DFT results

LaAu3Zn5 in P6_3/m
functional: DFT (r2SCAN)
density: 10.68 g/cm³
energy above competing phases: 7 meV/atom
cohesive energy: 2.85 eV/atom
states at Fermi level: 0.41 per eV per atom

Rb9Pt2C4I5 in C2/m
functional: r2SCAN+rVV10
density: 3.95 g/cm³
energy above competing phases: 42 meV/atom
cohesive energy: 3.77 eV/atom

MnRu3Si4 in R3
functional: DFT (r2SCAN)
density: 7.58 g/cm³
energy above competing phases: 9 meV/atom
cohesive energy: 5.68 eV/atom
states at Fermi level: 0.25 per eV per atom

ScInSb2 in P1
functional: r2SCAN+rVV10
density: 5.65 g/cm³
energy above competing phases: 51 meV/atom
cohesive energy: 3.73 eV/atom
states at Fermi level: 0.14 per eV per atom

Zr2As2Te in P-3m1
functional: r2SCAN+rVV10
density: 6.52 g/cm³
energy above competing phases: 36 meV/atom
cohesive energy: 5.25 eV/atom
states at Fermi level: 0.35 per eV per atom

Cr2Mn4GeSiC2 in I-42m
functional: DFT (r2SCAN)
density: 6.47 g/cm³
energy above competing phases: 82 meV/atom
cohesive energy: 4.45 eV/atom
states at Fermi level: 0.47 per eV per atom

MoB4 in P63/mmc
functional: DFT (r2SCAN)
density: 5.62 g/cm³
energy above competing phases: 7 meV/atom
cohesive energy: 6.34 eV/atom
states at Fermi level: 0.11 per eV per atom
experiment: density = 6.176 g/cm³

lammerite (cupric arsenate)
functional: r2SCAN+U
density: 5.24 g/cm³
energy above competing phases: -20 meV/atom
experiment: density = 5.263 g/cm³ (lammerite, X-ray density from cell)

SrOs2As2 in I4/mmm
functional: DFT (r2SCAN)
density: 10.15 g/cm³
energy above competing phases: 191 meV/atom
cohesive energy: 5.17 eV/atom
states at Fermi level: 0.45 per eV per atom

CrNb5WO4 in P4/mmm
functional: DFT (r2SCAN)
density: 8.76 g/cm³
energy above competing phases: 150 meV/atom
cohesive energy: 6.47 eV/atom
states at Fermi level: 0.41 per eV per atom

Ga2HfO3 in C2/m
functional: DFT (r2SCAN)
density: 5.64 g/cm³
energy above competing phases: 344 meV/atom
cohesive energy: 5.57 eV/atom

Dy2Mo3Si4 in P2_1/c
functional: DFT (r2SCAN)
density: 8.02 g/cm³
energy above competing phases: -74 meV/atom
states at Fermi level: 0.33 per eV per atom

Ti4MnNi3Pb2Sb2 in Cmm2
functional: DFT-PBEsol
density: 8.60 g/cm³
states at Fermi level: 0.30 per eV per atom

Rh2NbAl in P4/mmm
functional: DFT (r2SCAN)
density: 9.37 g/cm³
energy above competing phases: -6 meV/atom
cohesive energy: 6.06 eV/atom
states at Fermi level: 0.51 per eV per atom

SiAs2S5 in P2/c
functional: r2SCAN+rVV10
density: 2.68 g/cm³
cohesive energy: 3.63 eV/atom

bismuth trioxide in P6_2
functional: DFT (r2SCAN)
density: 6.96 g/cm³
energy above competing phases: 174 meV/atom
cohesive energy: 3.73 eV/atom
experiment: Bi2O3 (P21/c): cohesive energy = 3.61 eV per atom (heats of formation); Bi2O3 (bismite, P21/c): density = 9 g/cm³

Ag3Ge2 in Cmcm
functional: DFT (r2SCAN)
density: 8.04 g/cm³
energy above competing phases: 118 meV/atom
cohesive energy: 3.16 eV/atom
states at Fermi level: 0.23 per eV per atom

ScWGe2 in Pbam
functional: DFT (r2SCAN)
density: 8.99 g/cm³
energy above competing phases: 39 meV/atom
cohesive energy: 5.35 eV/atom
states at Fermi level: 0.38 per eV per atom

Ni3Pd13 in Amm2
functional: DFT (r2SCAN)
density: 11.28 g/cm³
energy above competing phases: 20 meV/atom
cohesive energy: 4.20 eV/atom
states at Fermi level: 0.86 per eV per atom

Hf2TeSe in P-6m2
functional: DFT (r2SCAN)
density: 10.97 g/cm³
energy above competing phases: 51 meV/atom
cohesive energy: 5.40 eV/atom
states at Fermi level: 0.08 per eV per atom

MgPNS2 in Cmc21
functional: r2SCAN+rVV10
density: 2.22 g/cm³
energy above competing phases: 233 meV/atom
cohesive energy: 4.01 eV/atom

Ta in P6/mmm
functional: DFT (r2SCAN)
density: 16.11 g/cm³
cohesive energy: 7.84 eV/atom
states at Fermi level: 0.841 per eV per atom
experiment: Ta (Im-3m): density = 16600 kg/m³ (at STP); Ta (bcc, Im-3m): cohesive energy = 8.1 eV per atom

InNb3O6 in Cmcm
functional: DFT (r2SCAN)
density: 5.11 g/cm³
energy above competing phases: 205 meV/atom
cohesive energy: 6.18 eV/atom
states at Fermi level: 0.17 per eV per atom

NiCrF6 in R-3
functional: r2SCAN+rVV10
density: 4.23 g/cm³
energy above competing phases: -44 meV/atom
cohesive energy: 4.35 eV/atom

wurtzite magnesium monosulfide in P6_3mc
functional: r2SCAN+rVV10
density: 2.08 g/cm³
cohesive energy: 4.10 eV/atom
experiment: MgS (Fm-3m): cohesive energy = 4.04 eV per atom (with the zero-point energy taken out); MgS (cubic, Fm-3m): density = 2.68 g/cm³ (298 K)

palladium monocarbide in R-3m
functional: r2SCAN+rVV10
density: 9.44 g/cm³
energy above competing phases: 332 meV/atom
cohesive energy: 5.75 eV/atom
states at Fermi level: 0.48 per eV per atom

BeSiBN3 in C222
functional: DFT (r2SCAN)
density: 3.35 g/cm³
energy above competing phases: 140 meV/atom
cohesive energy: 6.09 eV/atom

K3CuSb2 in C2/c
functional: DFT (r2SCAN)
density: 3.16 g/cm³
energy above competing phases: 125 meV/atom
cohesive energy: 2.28 eV/atom

La2VO5 in P2_12_12_1
functional: r2SCAN+U
density: 6.44 g/cm³
energy above competing phases: 59 meV/atom

α-Cu2P2O7 in C2/c
functional: r2SCAN+rVV10
density: 4.15 g/cm³
energy above competing phases: -20 meV/atom
cohesive energy: 5.06 eV/atom
experiment: density = 4.15 g/cm³

Sc2ZrO5 in Cmc21
functional: DFT (r2SCAN)
density: 4.01 g/cm³
energy above competing phases: 22 meV/atom
cohesive energy: 7.29 eV/atom

Zn3WO5 in P3
functional: DFT (r2SCAN)
density: 7.36 g/cm³
energy above competing phases: 104 meV/atom
cohesive energy: 4.65 eV/atom